Computed values

DFT-PBEsol predicts that sulfur at the fluorine position (site 1 of 3) in SrMnF5 (space group C2/c) (1 of 20 replaced) (remark: not the ground state) has a calculated largest E_g near the Fermi energy of 0.367 eV and a calculated ε(lowest unoccupied) − ε(highest occupied) of 0.367 eV.

HISS gives P substituting for O in Cs2RbOCl (space group Cmcm) (1 in 6) a calculated largest E_g near the Fermi energy of 1.820 eV, a calculated ε(lowest unoccupied) − ε(highest occupied) of 1.820 eV, a net spin magnetisation per cell of 1 μ_B and a largest on-site spin moment of 0.744 μ_B.

DFT-PBEsol gives oxygen at the chlorine position (site 2 of 2) in Rb4AuICl2 (space group P2/m) (1 of 8 replaced) (remark: doubtful) a calculated largest E_g near the Fermi energy of 2.705 eV.

r2SCAN0 predicts that Ru substituting for Sn in CaSnO3 (space group R-3) (1 in 8) (remark: doubtful) has a calculated largest E_g near the Fermi energy of 3.557 eV. In the lab, undoped CaSnO3 (R-3) shows a band gap of 4.4 eV (powder, optical absorption).